First-principles data

compound	symmetry	case	theory	remark	result	experiment
Ga6P5As	Pmm2	neutral As antisite on the P site (As_{P}) (site 2 of 3), 24 atoms per supercell	PBE	-	theoretical maximum gap around the Fermi energy 1.228 eV; theoretical highest occupied to lowest unoccupied eigenvalue gap 1.228 eV	-
BaLiP	P31m	-	PBEsol	-	theoretical maximum gap around the Fermi energy 0.706 eV; theoretical highest occupied to lowest unoccupied eigenvalue gap 0.706 eV	-
BiSbTe3	-	isolated sheet, at an in-plane biaxial strain of +0.8%	HSE06	-	theoretical maximum gap around the Fermi energy 1.096 eV; theoretical highest occupied to lowest unoccupied eigenvalue gap 1.096 eV	-
Tl3Cl2I	P-6m2	neutral I vacancy defect (v_{I}), 24 atoms per supercell	HSE06	-	theoretical maximum gap around the Fermi energy 2.414 eV; theoretical highest occupied to lowest unoccupied eigenvalue gap 0.000 eV	-
Zn2CdMgO4	P3m1	-	HSE06@PBE	-	theoretical maximum gap around the Fermi energy 2.123 eV; theoretical highest occupied to lowest unoccupied eigenvalue gap 2.123 eV	-
Al7As4Sb3	R3m	-	PBEsol	-	theoretical maximum gap around the Fermi energy 0.501 eV; theoretical highest occupied to lowest unoccupied eigenvalue gap 0.501 eV	Al7As4Sb3 (alloy, F-43m): band gap = 1.64 eV (film, photocurrent spectrum)
barium calcium tungstate	I4/m	neutral F at an interstitial site (F_{i}), 30 atoms per supercell	HSEsol	doubtful	theoretical maximum gap around the Fermi energy 3.125 eV	undoped Ba2CaWO6 (I4/m): band gap = 3.6 eV (powder, diffuse reflectance)
Mg2GaAl3O8	R-3m	-	HSE06@PBE	-	theoretical maximum gap around the Fermi energy 6.345 eV; theoretical highest occupied to lowest unoccupied eigenvalue gap 6.345 eV	-